BiSr₂Br [R3̄m] by TASK -> calculated bandgap energy 2.31 eV
NiAs-type AlAs [P6₃/mmc] by LDA -> calculated bandgap energy 0.00 eV; vs measured: AlAs (F-43m): band gap = 2.16 eV (approximate)
BiSmO₂Br₂ [P4mm], 1 + 1 superlattice by HSE06+D3(BJ) (remark: doubtful) -> calculated bandgap energy 2.41 eV
PbSnO₂ [Pma2], 1 + 1 superlattice by HSE06 -> calculated bandgap energy 2.21 eV
Ti2GaN [P63/mmc] by PBEsol+DMFT -> calculated bandgap energy 0.00 eV
Z-phase CrNbN by HSE06 -> calculated bandgap energy 0.00 eV
In₂CuAg [P6̄m2] by HSE06 -> calculated bandgap energy 0.00 eV
USbSe [P4/nmm] by HSE06 -> calculated bandgap energy 0.00 eV
WVBC [Pmn2₁], 1 + 1 superlattice by PBEsol -> calculated bandgap energy 0.00 eV
FeCu₃Se₂S₂ [Cmm2], 1 + 1 superlattice by PBEsol -> calculated bandgap energy 0.00 eV
TiZrBa₂O₆ [Cmcm], 2 + 2 superlattice by HSE06 (remark: doubtful: two programs disagree under PBEsol) -> calculated bandgap energy 3.81 eV; vs measured: TiZrBa2O6 (alloy, Pm-3m): band gap = 3.3 eV (diffuse reflectance)
GaInCu₂O₄ [R3̄m], 1 + 1 superlattice by HSE06 -> calculated bandgap energy 1.88 eV
GaReSi [P4/nmm] by revPBE0 -> calculated bandgap energy 1.47 eV
hexagonal delafossite CuYO₂ by DD-r2SCANH -> calculated bandgap energy 4.53 eV; vs measured: CuYO2 (phase not stated): optical gap = 3.5 eV
Au₄K₂AsP [I4̄], 1 + 1 superlattice by HSE06 (remark: doubtful) -> calculated bandgap energy 1.38 eV
sylvite (KCl) by QSGW -> calculated bandgap energy 9.16 eV; vs measured: band gap = 8.48 eV (NaCl structure)
CuBaSi₂ [Cmcm] by HSE06 -> calculated bandgap energy 0.00 eV
ZrSeHBr [R3m] by DD-r2SCANH -> calculated bandgap energy 2.82 eV
FrCdAs [P-6m2] by r²SCAN -> calculated bandgap energy 0.00 eV
Mn₄NbTaHf₂ [P4/mmm], 1 + 1 superlattice by r²SCAN -> calculated bandgap energy 0.00 eV
MnP-type IrSi by LDA -> calculated bandgap energy 0.00 eV
Pd₄La₂Sb₂AsP [P2₁/m], 2 + 2 superlattice by r2SCAN+SOC -> calculated bandgap energy 0.00 eV
SnCu₂Hf₂SiP₂ [P4̄m2] by MS1 -> calculated bandgap energy 0.00 eV
Ni₄PdCoFe₂ [P4/mmm], 1 + 1 superlattice by r²SCAN -> calculated bandgap energy 0.00 eV